Calculated properties

[GGA-PBEsol] NiSi (space group Pmmn, orthorhombic) (remark: doubtful: it includes the strain energy of another functional's geometry): formation energy = -0.54 eV/atom; vs experiment: NiSi (Pnma): formation enthalpy = -20.5 kcal/mol, or -0.444 eV/atom (298 K)
[MACE-MPA-0+D3(BJ) (machine-learned potential)] Mg2ZnS3 (space group P-3m1): formation energy = -1.27 eV/atom
[MACE-MPA-0 (machine-learned potential)] VSnS₂Se₂, two-dimensional (2D) nanosheet, -1.5% in-plane uniaxial strain perpendicular to the shortest lattice vector: energy relative to the unstrained cell = 1.359 meV/atom, uniaxial stress, positive in tension = -0.762 N/m
[r²SCAN] α-cristobalite SiO₂ (space group P4₁2₁2, tetragonal): calculated band gap = 6.14 eV; vs experiment: SiO2 (amorphous, fused silica): band gap = 9.0 eV (298 K)
[GGA-PBEsol] NbRuCoAl (space group P4mm, tetragonal): formation energy = -0.43 eV/atom
[GGA-PBE] Hf2TiMoSi2 (space group P21/m), +2.4% biaxial strain in the (010) plane, other dimensions held: net magnetic moment = 0.09 μB/atom
[GGA-PBEsol] bcc Fe (space group Im3̄m, cubic), +2.25% [110] uniaxial strain, lateral dimensions fixed: density of states at the Fermi level = 0.979 states/eV per atom, mean Fermi velocity = 4.040 10⁵ m/s, spin polarisation near the Fermi level = 50.29 %, largest spin moment on one atom = 2.199 μB, uniaxial stress, positive in tension = 7.504 GPa; vs experiment: unstrained Fe (Im-3m): ordered moment = 2.2 μB (for Fe, neutron scattering)
[GGA-PBEsol] HfSn₃O₈ (space group Cmmm, orthorhombic): volume = 12.3 Å³/atom
[r²SCAN+rVV10] Be₁₂V (space group I4/mmm, tetragonal) (remark: doubtful: it includes the strain energy of another functional's geometry): formation energy = -0.11 eV/atom
[GGA-PBE] Fe₄Co₃Ni (space group I4/mmm, tetragonal): net magnetic moment = 2.14 μB/atom
[r²SCAN] YAl3Te4 (space group I422), on the lattice of YIn3Te4: calculated band gap = 0.00 eV
[vdW-DF] ScAlO3 (space group R32), +2% uniaxial strain along [0001]: mean electron effective mass = 1.92 m_e